First-principles data

Experimentally, YNi5 (P6/mmm) has a formation enthalpy of -204.6 kJ/mol (298 K, experimental value quoted from Pasturel et al.). At the SevenNet-l3i5 (machine-learned potential) level, CaCu5-type YNi₅ shows a heat of formation of -0.3 eV per atom. According to LDA, TiGeO4 in P-421m (remark: doubtful: it includes the strain energy of another functional's geometry) has a heat of formation of -2.6 eV per atom. At the PBEsol+SOC level, ordered Sn₀.₅Ge₀.₅ in I4̄m2 shows a heat of formation of 0.1 eV per atom. At the PBEsol level, Ni₃Sb₂PBr in C2 shows a heat of formation of -0.2 eV per atom. At the BLYP level, BaCdMoWO8 in I-4 shows a heat of formation of -2.3 eV per atom. At the PBEsol level, intermetallic Ag₅CdAl₂ in Pmm2 shows a heat of formation of -0.1 eV per atom. According to PBE, ordered MnCoSi₀.₅Ge₀.₅ in Pmc2₁ has a heat of formation of -0.3 eV per atom. According to r²SCAN, NaSbSe2 in R-3m has a heat of formation of -0.7 eV per atom. According to r²SCAN, Al₂GeSiO₇ in Cm has a heat of formation of -2.8 eV per atom. According to PBE+U, K3Mn2FeF9 in P63/mmc has a heat of formation of -2.9 eV per atom. According to MACE-MPA-0+D3(BJ) (machine-learned potential), ordered K₀.₅Li₀.₅O in P6₃/mmc has a heat of formation of -1.1 eV per atom. According to rev-vdW-DF2, N2OI in R-3m has a heat of formation of 1.6 eV per atom. According to PBE+D3, BaAs2 in P6/mmm has a heat of formation of -0.8 eV per atom. According to LDA, Cs3RbLi2In2I12 in R3m (remark: doubtful: it includes the strain energy of another functional's geometry) has a heat of formation of -1.4 eV per atom. According to PBEsol, the lithium potassium indium fluoride Li₂KInF₆ in Fm3̄m has a heat of formation of -2.4 eV per atom. At the LDA level, CoP₆Te₂ in P6̄2m shows a heat of formation of 0.3 eV per atom. At the r²SCAN level, WSSe in R3m (remark: doubtful: it includes the strain energy of another functional's geometry) shows a heat of formation of -0.8 eV per atom. At the MS2 level, the vanadium niobium oxide VNbO₄ in P4̄m2 (remark: doubtful: it includes the strain energy of another functional's geometry) shows a heat of formation of -2.5 eV per atom. Measurements on FePt3 (Pm-3m) find a formation enthalpy of -82.78 kJ/mol (high-temperature direct synthesis calorimetry). At the PET-OMat-S (machine-learned potential) level, L12 FePt₃ in Pm3̄m (remark: not the ground state) shows a heat of formation of -0.2 eV per atom. At the SevenNet-l3i5 (machine-learned potential) level, intermetallic Co₃Cu₃Al₂ in R3̄m shows a heat of formation of -0.2 eV per atom. According to AM05, Hg₃AsBi in Cmme (remark: doubtful: it relaxed to a cell whose proportions differ from the given one's by over 8%) has a heat of formation of 0.1 eV per atom. At the PET-OMat-S (machine-learned potential) level, MnCoTe₂S₂ in Pm shows a heat of formation of -0.3 eV per atom. In experiments on CaTiO3 (perovskite, Pnma), the formation enthalpy is -397 kcal/mol (298 K). According to WC, cubic CaTiO3 in Pm-3m (remark: doubtful: it includes the strain energy of another functional's geometry) has a heat of formation of -3.2 eV per atom. According to vdW-DF-C09, Sr₃AsSb in Pm3̄m has a heat of formation of -1.0 eV per atom. At the rev-vdW-DF2 level, Cd₂PI in P3m1 shows a heat of formation of -0.3 eV per atom. At the PET-OMat-S (machine-learned potential) level, TaMoCo6 in P4/mmm shows a heat of formation of -0.1 eV per atom. At the PBE level, Pd2CuSn in P3m1 shows a heat of formation of 0.0 eV per atom. At the MS2 level, the silver manganese oxide AgMn₄O₈ in R3̄m (remark: doubtful: it includes the strain energy of another functional's geometry) shows a heat of formation of -1.8 eV per atom. According to LDA, ordered W₀.₅Mo₀.₅PI in P6̄m2 has a heat of formation of 0.1 eV per atom. According to PBEsol, wurtzite-stannite Cu₂ZnGeS₄ has a heat of formation of -0.5 eV per atom. At the PBEsol level, intermetallic RbNi₄In₆ in P6̄m2 shows a heat of formation of -0.1 eV per atom. At the r²SCAN+rVV10 level, TiSnS₃Se in P3m1 (remark: doubtful: it includes the strain energy of another functional's geometry) shows a heat of formation of -1.0 eV per atom.